Crystal  Space group  System  Method  Remark  Result  experimental value
WMo5  P2/m  -  MACE-MPA-0 (machine-learned potential)  -  formation energy 0.0 eV/atom  -
NiPdPtCo3  Pmm2, no. 25  -  EAM (force field)  without LO-TO splitting  highest zone-center phonon 276 cm-1  -
ZrAl2SrO6  Imm2, no. 44  under 6 GPa pressure  PBE  doubtful  hole mass (harmonic mean over directions) 1.374 m_e  -
α-titanium(III) oxide  -  -0.5% (10-10) biaxial strain  MACE-MPA-0 (machine-learned potential)  -  energy relative to the unstrained cell 0.311 meV/atom; mean in-plane stress, positive in tension -0.958 GPa  -
SnVS4  Cmmm, no. 65  under 1.5 GPa pressure  PBEsol  -  volume 20 Å³/atom  -
cubic rubidium manganese fluoride  -  -  PBE  -  largest spin moment on one atom 4.331 μB  -
SnSb2S2Te2  -  nanosheet  rSCAN  doubtful: the k-points may have missed a band edge, or a crossing of bands  ionization potential 5.4 eV  -
Cu3Ni2  R-3m, no. 166  -  AM05  -  theoretical band gap 0.0 eV  -
AlCo2Ti  P4/mmm, no. 123  +2% equibiaxial strain in (001), other strain components zero  PBE  -  magnetic moment 0.3 μB/atom  unstrained AlCo2Ti (L2_1, Fm-3m): saturation moment per atom 0.175 μB
In2SbAsSeTe5  Pm, no. 6  +1% (001) biaxial strain  PBE+D3(BJ)  -  lattice constant a 7.258 Å; lattice constant b 4.207 Å; lattice constant c 9.771 Å; density 6.576 g/cm³; mean distance to the nearest neighbour 2.900 Å; shortest distance from Te to its first shell of neighbours 2.788 Å  -
TiHf3O8  Amm2, no. 38  -  SCAN  doubtful  hole mass (harmonic mean over directions) 1.585 m_e  -
VHfO4  R-3m, no. 166  -  PBE  doubtful: it includes the strain energy of another functional's geometry  formation energy -2.7 eV/atom  -
Pt2GeSi  P21/m, no. 11  sheared by +1.12% between the [010] and [001] axes  SevenNet-l3i5 (machine-learned potential)  -  energy relative to the unstrained cell 0.174 meV/atom; shear stress 0.305 GPa  -
CdZnSe2  P-4m2  -  PBE  doubtful  mean electronic relative permittivity 8.068; long-wavelength refractive index (mean over directions) 2.840  -
SrC2N2S2  C2/c, no. 15  -2% (001) biaxial strain  r2SCAN  -  volume 19 Å³/atom  unstrained SrC2N2S2 (C2/c): volume 19.12 Å³/atom (diffraction)
MgZn4O5  R3m  -1.5% biaxial strain in the (0001) plane  PET-OMAD-S (machine-learned potential)  -  volume 12 Å³/atom  -